When monoclinic CaMg5Se6 (C2/m) (-0.8% biaxial strain in the (100) plane) is calculated with DFT (PBEsol), the volume per atom is 20.8 Å³/atom.

We ran PET-OMat-S (machine-learned potential) on rhombohedral ordered Sn0.5Si0.125Ge0.375 (R3m) and found that its volume per atom is 29.6 Å³/atom.

We ran MACE-MPA-0 (machine-learned potential) on tetragonal LaLuV2O8 (I-4m2) and found that its volume per atom is 14.4 Å³/atom.

When Ni2Ge (P-62m) is calculated with MACE-MPA-0 (machine-learned potential) (remark: doubtful: it relaxed to a cell whose proportions differ from the given one's by over 8%), the volume per atom is 11.9 Å³/atom.

When tetragonal CuAuSn (I4/mmm) (+2.4% uniaxial strain along [100]) is calculated with DFT (r2SCAN), the volume per atom is 18.3 Å³/atom.

We ran PET-OMat-S (machine-learned potential) on Mg3Pt3Zn2 (Immm) and found that its volume per atom is 15.6 Å³/atom.

When TaS2 (R-3m) (at 2 GPa) is calculated with rev-vdW-DF2, the volume per atom is 18.8 Å³/atom. Measurements on TaS2 (Fmm2) at ambient pressure find a volume of 35.06 Å³/atom (diffraction).

When tetragonal Ba2Cd2Sb2O (I4/mmm) is calculated with DFT (PBEsol), the volume per atom is 28.1 Å³/atom.